Computed values

| compound | space group | measured | theory | remark | mean atomic volume [Å^3/atom] |
|---|---|---|---|---|---|
| monoclinic Rb<sub>2</sub>HOCl | P2<sub>1</sub>/m, monoclinic | - | r2SCAN | - | 24 |
| orthorhombic CaY<sub>2</sub>Te<sub>3</sub> | Immm, orthorhombic | - | PET-MAD-S 1.6 (machine-learned potential) | - | 30 |
| monoclinic CaIn<sub>2</sub>TeS<sub>3</sub> | C2, monoclinic | - | HSE06 | - | 29 |
| orthorhombic ZrNiBi | Pmma, orthorhombic | - | r²SCAN+D3(BJ) | - | 22 |
| NiBiSe | P213 | - | r2SCAN | - | 20 |
| CdHg5Se6 | P31m | - | vdW-DF2 | - | 32 |
| monoclinic SnPt<sub>2</sub>STe<sub>2</sub>Se<sub>3</sub> | Cm, monoclinic | - | rVV10 | doubtful: it relaxed to a cell whose proportions differ from the given one's by over 8% | 25 |
| triclinic Mn<sub>2</sub>FePtNi<sub>4</sub>Pd<sub>4</sub> | P1, triclinic | - | r2SCAN | - | 13 |
| Ir8Cu | I4/mmm | - | PBEsol | - | 14 |
| tetragonal Nb<sub>2</sub>MoGe<sub>2</sub> | P4/mbm, tetragonal | - | r2SCAN | - | 16 |
| monoclinic MnAu<sub>6</sub>CdAg | Cm, monoclinic | - | PBEsol | - | 17 |
| tetragonal Ca<sub>4</sub>Mg | I4/m, tetragonal | - | r2SCAN | - | 39 |
| Zr3TiCo2Ni2Ge4 | Pm | - | PET-OMat-S (machine-learned potential) | - | 15 |
| orthorhombic zirconium titanate (ZrTiO<sub>4</sub>) | Pmma, orthorhombic | - | r2SCAN | - | 12 |
| monoclinic K<sub>4</sub>AuCuAs<sub>2</sub> | C2/m, monoclinic | - | r2SCAN | - | 28 |
| orthorhombic strontium zinc oxide (SrZnO<sub>2</sub>) | Cmcm, orthorhombic | SrZnO2 (Pnma): volume = 13.90 Å³/atom (diffraction) | SevenNet-0 (machine-learned potential) | - | 14 |
| tetragonal Pt<sub>2</sub>Ni<sub>2</sub>GeTi | P4mm, tetragonal | - | MACE-MPA-0 (machine-learned potential) | - | 14 |
| BaInAs | Pnma | - | r2SCAN | - | 32 |
| La8Sb3As2S3 | C2/m | - | HSE06 | - | 30 |
| hexagonal Nb<sub>2</sub>Co<sub>3</sub>Al | P6<sub>3</sub>/mmc, hexagonal | - | HSE06 | - | 13 |
| orthorhombic In<sub>3</sub>AsSSe<sub>2</sub> | Pmn2<sub>1</sub>, orthorhombic | - | PBEsol | - | 28 |
| trigonal RbCdInCl<sub>6</sub> | P312, trigonal | - | PBEsol | - | 31 |
| orthorhombic Ca<sub>2</sub>ZrO<sub>4</sub> | Pbam, orthorhombic | - | PBEsol | - | 13 |
| In4Cu4Bi3Sb | P-43m | - | r2SCAN | - | 23 |
| orthorhombic strontium pyroniobate (Sr<sub>2</sub>Nb<sub>2</sub>O<sub>7</sub>) | Cmcm, orthorhombic | Sr2Nb2O7 (Cmc21): volume = 13.58 Å³/atom (diffraction) | SevenNet-l3i5 (machine-learned potential) | - | 15 |
| tetragonal Sn<sub>7</sub>C | P-4m2, tetragonal | - | r2SCAN | - | 30 |
| orthorhombic Au<sub>4</sub>CdSb<sub>3</sub> | Cmmm, orthorhombic | - | PET-OMat-S (machine-learned potential) | - | 24 |
| monoclinic ScBi<sub>2</sub>SbTe<sub>6</sub> | Pm, monoclinic | - | PET-OMAD-S+D3(BJ) (machine-learned potential) | - | 30 |
| rhombohedral LiZrCu<sub>3</sub>Au | R3m, rhombohedral | - | PBEsol | - | 15 |
| Y2SnC | R-3m | - | PBEsol | - | 22 |
| tetragonal CuHg<sub>2</sub>AlS<sub>4</sub> | I-4, tetragonal | - | PBEsol | - | 21 |
| monoclinic Ag<sub>5</sub>Cu<sub>2</sub> | C2/m, monoclinic | - | EAM (force field) | - | 16 |